Cs2HgPdCl6 (I4/mmm): theory against experiment

### Volume
| source | value | notes |
|---|---|---|
| measured | 30.03 Å³/atom | diffraction |
| r2SCAN+rVV10 | 28.89 Å³/atom | calculated |
| PET-OMAD-S+D3(BJ) (machine-learned potential) | 26.86 Å³/atom | calculated |
| GGA-PBEsol | 28.78 Å³/atom | calculated |
| r²SCAN | 30.17 Å³/atom | calculated |
| PW91 | 31.3 Å³/atom | calculated |
| GGA-PBE | 32.18 Å³/atom | calculated |
| HSE06 | 31.89 Å³/atom | calculated |
| SevenNet-0 (machine-learned potential) | 32.97 Å³/atom | calculated |

### Lattice constant c
| source | value | notes |
|---|---|---|
| measured | 10.874 Å | diffraction |
| r²SCAN | 10.76 Å | calculated |
| HSE06 | 11.08 Å | calculated |
| GGA-PBE | 10.98 Å | calculated |

### Lattice constant a
| source | value | notes |
|---|---|---|
| measured | 7.432 Å | diffraction |
| HSE06 | 7.583 Å | calculated |
| GGA-PBE | 7.661 Å | calculated |
| r²SCAN | 7.491 Å | calculated |